| Formula | Space group | System | Theory | Remark | Result | observed |
|---|---|---|---|---|---|---|
| Co4 Fe3 Mn1 | Cm | +1.6% biaxial strain in the (001) plane | DFT-PBEsol | - | longest Fe–neighbour distance in the first coordination sphere 2.477 Å; strain perpendicular to the (001) plane -1.197 % | - |
| C4 Pb1 Si3 | Cm | - | PET-MAD-S 1.6 (machine-learned potential) | - | formation enthalpy 0.33 eV/atom | - |
| B3 Ru2 | P6₃/mmc | - | LAK | - | DOS near EF (about ±0.2 eV) 0.181 states/eV per atom | - |
| ZrMo2O8 | P-3m1 | +1.5% biaxial strain in the (0001) plane | PBE+D3(BJ) | - | lowest zone-center optical phonon frequency (negative if imaginary) 47.47 1/cm; mean clamped-ion dielectric constant 4.127; long-wavelength refractive index n∞ averaged over polarisation directions 2.031; optical birefringence (extraordinary minus ordinary) -0.214 | - |
| La3Sc2N5 | C2/m | +1% biaxial strain in the (001) plane | DFT-PBEsol | - | longest Sc–neighbour distance in the first coordination sphere 2.629 Å; strain perpendicular to the (001) plane -0.662 % | - |
| Hf2 N6 Nb3 Ti1 | P3m1 | - | SCAN | - | DOS near EF (about ±0.4 eV) 0.390 states/eV per atom | - |
| β-hafnium nitride bromide | - | - | PBE+D3(BJ) | - | volume 18.2 Å³/atom | HfNBr (Pmmn): volume = 21.12 Å³/atom (diffraction) |
| Ge1 O6 Si2 | C222 | -1.5% uniaxial strain along [001] | DFT (LDA) | - | volume 14.5 Å³/atom | - |
| Fe2 Ni5 Pt3 | P4/mmm | - | DFT-PBEsol | - | DOS near EF (about ±0.2 eV) 1.162 states/eV per atom; spin polarization P close to the Fermi level -29.53 %; largest local magnetic moment (spin contribution) 2.847 μ_B | - |
| TiMoN2O2 | C2/m | +0.5% biaxial strain in the (010) plane | DFT-PBEsol | doubtful | orientationally averaged effective hole mass (harmonic average) 1.857 m0 | - |
| In3ScAl2N6 | P31m | -0.8% uniaxial strain along [11-20] | DFT-PBE | - | c-axis lattice parameter 5.501 Å; mass density 5.283 g/cm³; average distance from each atom to its closest neighbor 1.997 Å; shortest N nearest-neighbour distance 1.890 Å; longest N–neighbour distance in the first coordination sphere 2.201 Å; average Poisson strain 0.242 % | - |
| rubidium hydroxide | Cmcm | +3% shear strain between [010] and [001] | DFT-r2SCAN | - | orientationally averaged effective hole mass (harmonic average) 2.033 m0; total energy per atom referenced to zero strain 0.246 meV per atom; shear stress 0.160 GPa | - |
| Cd6 S1 Se1 Te4 | P3 | +2.4% uniaxial strain along [1-100] | DFT (LDA) | doubtful: the gap is so narrow that the bands may be inverted | orientationally averaged effective hole mass (harmonic average) 0.126 m0 | - |
| NbSi3C2Ge2 | P3m1 | - | rev-vdW-DF2 | - | volume 14.6 Å³/atom | - |
| rock-salt yttrium antimonide | - | - | PET-OMat-S (machine-learned potential) | - | volume 29.9 Å³/atom | volume = 29.28 Å³/atom (diffraction) |
| Cl4 Cu1 Sb1 | P2/m | - | PBEsol+D3 | - | theoretical band-gap energy 0.90 eV | - |